DFT results

When aluminum diboride in P6/mmm is calculated with r²SCAN, the volume per atom is 8.4 A^3/atom.
When MgCo6Ga6 in P6/mmm is calculated with r²SCAN (remark: doubtful), the volume per atom is 13.4 A^3/atom.
When MoReS3Se in P3m1 (-1.5% equibiaxial strain in (0001), other strain components zero) is calculated with GGA-PBE, the DOS within ~0.2 eV of EF is 0.342 states/eV per atom.
We ran PBE0 on Janus SnSSe in P3m1 (-0.5% biaxial strain in the (0001) plane) and found that its theoretical Eg^dir is 2.728 eV.
When Mg3Hf2O7 in Cmc2_1 ((001) biaxial strain, ε = +4.5%) is calculated with GGA-PBEsol, the average electron effective mass is 0.40 m0.
We ran GGA-PBE on Zn4SSe2Te in P3m1 and found that its bulk modulus K is 54 GPa.
When a nanosheet of arsenic trioxide is calculated with GGA-PBEsol, the EA is 1.81 eV.
We ran HSE on ordered LiCl0.75Br0.25 in R-3m (pressurized to 8 GPa) and found that its theoretical band gap is 6.80 eV.
When GeSnO4 in P21/c (+0.8% biaxial strain in the (001) plane) is calculated with PET-MAD-S 1.6 (machine-learned potential), the volume per atom is 10.7 A^3/atom.
We ran PET-OMAD-S (machine-learned potential) on YInSc2Al2N6 in C2 (+1.6% uniaxial strain along [010]) and found that its elastic strain energy is 2.792 meV/atom and its uniaxial stress σ (positive in tension) is 4.972 GPa.
When Re4S3Se3Te2 in Pm is calculated with SCAN, the DOS within ~0.4 eV of EF is 0.260 states/eV per atom.
We ran GLLB-SC on MgVAsO6 in Cm (pressurized to 1.5 GPa) (remark: doubtful) and found that its average electron effective mass is 3.22 m0.
When Sn2CO6 in C222 is calculated with MACE-MPA-0 (machine-learned potential) (remark: doubtful: it relaxed to a cell whose proportions differ from the given one's by over 8%), the lowest zone-centre optic mode frequency (negative when imaginary) is -136.9 cm-1.
When MoReS4 in P-6m2 is calculated with rev-vdW-DF2, the formation energy per atom is -0.71 eV/atom.
When indium borate in Pmmn is calculated with GGA-PBE (remark: without LO-TO splitting), the maximum zone-center phonon frequency (no LO-TO splitting) is 1499 cm-1.
When TaNbO5 in P2_1/m ((001) biaxial strain, ε = +1.2%) is calculated with GGA-PBEsol, the elastic strain energy is 5.603 meV/atom and the mean in-plane stress (negative in compression) is 5.675 GPa.
We ran GGA-PBE on magnesium tin nitride in R3m (lattice fixed to that of MgGeN2) and found that its lowest zone-centre optic mode frequency (negative when imaginary) is 83.76 cm-1.
When Ta2W3N5 in Cm is calculated with MACE-MPA-0 (machine-learned potential), the lowest zone-centre optic mode frequency (negative when imaginary) is 100.2 cm-1.
Experimentally, unstrained ZnGeN2 (Pna21) has a volume of 11.40 Å³/atom (diffraction). When zinc germanium nitride in R3m (under uniaxial strain of -1% in the [0001] direction) is calculated with MACE-MPA-0+D3(BJ) (machine-learned potential), the volume per atom is 11.8 A^3/atom.
We ran GGA-PBE on HfSiN in Cmmm and found that its formation energy per atom is -0.30 eV/atom.
We ran GFN1-xTB (tight binding) on SnSi5C4Ge2 in P3m1 ((10-10) biaxial strain, ε = +0.5%) and found that its volume per atom is 15.2 A^3/atom.
We ran MACE-MPA-0 (machine-learned potential) on GeSiP2O in Cc and found that its volume per atom is 19.6 A^3/atom.
We ran MACE-MPA-0 (machine-learned potential) on La2ZnMo3O10 in I-4m2 and found that its volume per atom is 13.7 A^3/atom.
When In0.5Al0.5N (alloy, wurtzite, P63mc) is measured, the optical gap is 2.56 eV (film, sputtered on sapphire, degenerate n-type 10^20-10^21 cm-3, Burstein-Moss shifted). We ran HSE06@PBE on ordered In0.5Al0.5N in P3m1 ((0001) biaxial strain, ε = +1.5%) and found that its theoretical band gap is 2.18 eV.